{"compound": "AlBN2", "space_group": "P3m1", "system": "Ge substituting for B, 1 in 9", "method": "GGA-PBEsol", "a [angstrom]": 2.911, "lattice constant c [angstrom]": 4.678, "mean shortest interatomic distance from the doping site [angstrom]": 1.878, "change in cell volume per atom [%]": 4.545}
{"compound": "tetragonal Hg3SeTe2", "space_group": "I-4m2", "system": "arsenic at the selenium position, 1 in 5", "method": "r²SCAN", "a [angstrom]": 4.560, "lattice constant c [angstrom]": 19.26, "⟨d⟩ from the doped site to its 4 NNs [angstrom]": 2.588, "change in cell volume per atom [%]": -0.603}
{"compound": "aluminum nitride AlN", "system": "two-dimensional (2D) nanosheet", "method": "GGA-PBE", "a [angstrom]": 3.129, "average nearest-neighbor distance ⟨d_NN⟩ [angstrom]": 1.807, "z_max − z_min of the atomic positions [angstrom]": 0.000, "avg. distance from Al to its 3 NNs [angstrom]": 1.807}
{"compound": "orthorhombic ordered BaZr0.5Ti0.5O3", "space_group": "Pmm2", "method": "r²SCAN", "a [angstrom]": 4.115, "b [angstrom]": 8.133, "lattice constant c [angstrom]": 4.181}
{"compound": "tetragonal BaCu2S2", "system": "rubidium at the barium position, 1 in 5", "method": "r²SCAN", "a [angstrom]": 3.885, "lattice constant c [angstrom]": 12.74, "⟨d⟩ from the doped site to its 8 NNs [angstrom]": 3.319, "change in cell volume per atom [%]": 0.665}
{"compound": "CdHg2Se3", "space_group": "P3m1", "method": "GGA-PBEsol", "a [angstrom]": 4.336, "lattice constant c [angstrom]": 10.60}
{"compound": "half-Heusler NiZnSb", "system": "silver at the nickel position, 1 in 8", "method": "GGA-PBEsol", "a [angstrom]": 5.916, "⟨d⟩ from the doped site to its 8 NNs [angstrom]": 2.694, "change in cell volume per atom [%]": 3.132}
{"compound": "tetragonal strontium cobalt oxide Sr2Co2O5", "space_group": "P4/mmm", "system": "manganese at the cobalt position (4-fold site), 12.5% Mn", "method": "GGA-PBE", "a [angstrom]": 5.582, "lattice constant c [angstrom]": 3.656, "⟨d⟩ from the doped site to its 4 NNs [angstrom]": 1.884, "change in cell volume per atom [%]": 0.712}
{"compound": "rutile-type SiO2", "method": "GGA-PBE", "a [angstrom]": 4.249, "lattice constant c [angstrom]": 2.704, "ρ_calc [g/cm3]": 4.087, "average nearest-neighbor distance ⟨d_NN⟩ [angstrom]": 1.782, "shortest interatomic distance d_min [angstrom]": 1.782, "experiment": "a = 4.179, c = 2.665 Å (stishovite, 298 K, X-ray diffraction), density = 4.28 g/cm³ (stishovite, ambient conditions)"}
{"compound": "orthorhombic ordered Sn0.5Ge0.5", "space_group": "Pmm2", "method": "GGA-PBE", "a [angstrom]": 4.384, "b [angstrom]": 4.391, "lattice constant c [angstrom]": 12.44, "ρ_calc [g/cm3]": 5.307, "average nearest-neighbor distance ⟨d_NN⟩ [angstrom]": 2.659, "minimum interatomic distance excluding H atoms [angstrom]": 2.580}
{"compound": "rhombohedral ordered Al0.5In1.5O3", "space_group": "R3", "method": "GGA-PBE", "a [angstrom]": 5.381, "lattice constant c [angstrom]": 14.23}
{"compound": "hexagonal ordered W0.5Mo0.5S2", "space_group": "P-6m2", "system": "antimony at the molybdenum position, 1 in 4", "method": "r2SCAN+D3(BJ)", "a [angstrom]": 3.240, "⟨d⟩ from the doped site to its 6 NNs [angstrom]": 2.517, "change in cell volume per atom [%]": 3.450}
{"compound": "trigonal InGa2PAs2", "space_group": "P3m1", "system": "silicon at the gallium position (next to 1 As and 3 P), 1 in 8", "method": "GGA-PBE", "a [angstrom]": 4.119, "lattice constant c [angstrom]": 10.08, "⟨d⟩ from the doped site to its 4 NNs [angstrom]": 2.392, "change in cell volume per atom [%]": 0.031}
{"compound": "triclinic cadmium mercury zinc telluride CdHgZnTe3", "space_group": "P1", "system": "antimony at the tellurium position (site 1 of 6), 1 in 18", "method": "GGA-PBEsol", "a [angstrom]": 7.748, "b [angstrom]": 7.747, "lattice constant c [angstrom]": 7.781, "⟨d⟩ from the doped site to its 4 NNs [angstrom]": 2.648, "change in cell volume per atom [%]": -0.322}
{"compound": "tetragonal intermetallic Fe5PtNi4", "space_group": "P4/mmm", "system": "manganese at the iron position (site 2 of 3), 10% Mn", "method": "GGA-PBEsol", "a [angstrom]": 2.553, "lattice constant c [angstrom]": 17.56, "⟨d⟩ from the doped site to its 12 NNs [angstrom]": 2.516, "change in cell volume per atom [%]": 0.465}
{"compound": "rhombohedral ordered MgGa0.5Al1.5O4", "space_group": "R-3m", "method": "r²SCAN", "a [angstrom]": 5.742, "lattice constant c [angstrom]": 14.22}
{"compound": "rhombohedral GeLuScTiO6", "space_group": "R3", "system": "hafnium at the lutetium position, 1 in 4", "method": "LDA", "a [angstrom]": 5.276, "lattice constant c [angstrom]": 14.69, "⟨d⟩ from the doped site to its 6 NNs [angstrom]": 2.097, "change in cell volume per atom [%]": -0.720}
{"compound": "hexagonal titanium molybdenum nitride TiMoN2", "space_group": "P-6m2", "method": "LDA", "a [angstrom]": 2.825, "lattice constant c [angstrom]": 5.491}
{"compound": "monoclinic ordered Hf0.5Zr0.5STe", "space_group": "Pm", "method": "PBE+D3(BJ)", "a [angstrom]": 6.215, "b [angstrom]": 3.741, "lattice constant c [angstrom]": 6.488, "ρ_calc [g/cm3]": 6.483, "average nearest-neighbor distance ⟨d_NN⟩ [angstrom]": 2.648, "interaxial angle β in the conventional cell [°]": 90.04}
{"compound": "YTaO4", "space_group": "P21", "method": "GGA-PBE", "a [angstrom]": 5.199, "b [angstrom]": 5.219, "lattice constant c [angstrom]": 5.427}
{"compound": "ferroselite (FeSe2)", "method": "r²SCAN", "a [angstrom]": 4.782, "b [angstrom]": 5.759, "lattice constant c [angstrom]": 3.583, "ρ_calc [g/cm3]": 7.195, "average nearest-neighbor distance ⟨d_NN⟩ [angstrom]": 2.361, "shortest interatomic distance d_min [angstrom]": 2.361, "experiment": "a = 4.783, b = 5.777, c = 3.579 Å (50 K, diffraction, on the paper's own axes), density = 7.12 g/cm³ (marcasite, X-ray diffraction)"}
{"compound": "Fe3Co", "space_group": "R-3m", "method": "LDA", "a [angstrom]": 7.790, "lattice constant c [angstrom]": 2.395}
{"compound": "monoclinic ordered W0.5Mo0.5O3", "space_group": "Pm", "method": "rVV10", "a [angstrom]": 3.876, "b [angstrom]": 3.746, "lattice constant c [angstrom]": 7.289}
{"compound": "rhombohedral Ni3TeO6", "space_group": "R3", "system": "iron at the nickel position (site 3 of 3), 1 in 12", "method": "GGA-PBE", "a [angstrom]": 5.152, "lattice constant c [angstrom]": 14.01, "⟨d⟩ from the doped site to its 6 NNs [angstrom]": 2.089, "change in cell volume per atom [%]": 0.691}